DFT results

With DFT (r2SCAN), we obtain for HfTi3N2 (space group Pmn21) (+2.4% biaxial strain in the (001) plane) a volume of 13.4 Å³/atom.
With MACE-MPA-0 (machine-learned potential), we obtain for CdMgO4Zn2 (space group #156) (+2.25% biaxial strain in the (0001) plane) a volume of 13.7 Å³/atom.
Calculations on AlI2Pb2Pd3 (space group #44) with rev-vdW-DF2 yield a volume of 26.3 Å³/atom.
With DFT-PBE, we obtain for β-tin nitride (-1% biaxial strain in the (11-20) plane) a volume of 17.0 Å³/atom.
Calculations on AlGa2InO6 (space group #8) with SevenNet-l3i5 (machine-learned potential) yield a volume of 11.6 Å³/atom.
Measurements on YAlO3 (P63/mmc) find a volume of 12.34 Å³/atom (diffraction). With DFT (LDA), we obtain for YAlO3 (space group R32) a volume of 11.0 Å³/atom.
Calculations on Cu3In2GaSe6 (space group P-4m2) (-1% biaxial strain in the (001) plane) with DFT-PBEsol yield a volume of 23.1 Å³/atom.
In the lab, unstrained PbTiO3 (P4mm) shows a volume of 12.63 Å³/atom (diffraction). With DFT (LDA), we obtain for lead titanate (PbTiO3) (space group #99) (+2.4% biaxial strain in the (100) plane) a volume of 12.4 Å³/atom.
With MACE-MPA-0 (machine-learned potential), we obtain for Fe3Co4Mn5 (space group Pmmm) a volume of 11.0 Å³/atom.
With DFT-PBEsol, we obtain for In3GaS6 (space group R3) (+1.5% biaxial strain in the (0001) plane) a volume of 21.2 Å³/atom.
With DFT-PBEsol, we obtain for Zr5CN4 (space group R-3m) a volume of 12.0 Å³/atom.
With DFT (r2SCAN), we obtain for SnGe2Te3 (space group P4/mmm) a volume of 28.7 Å³/atom.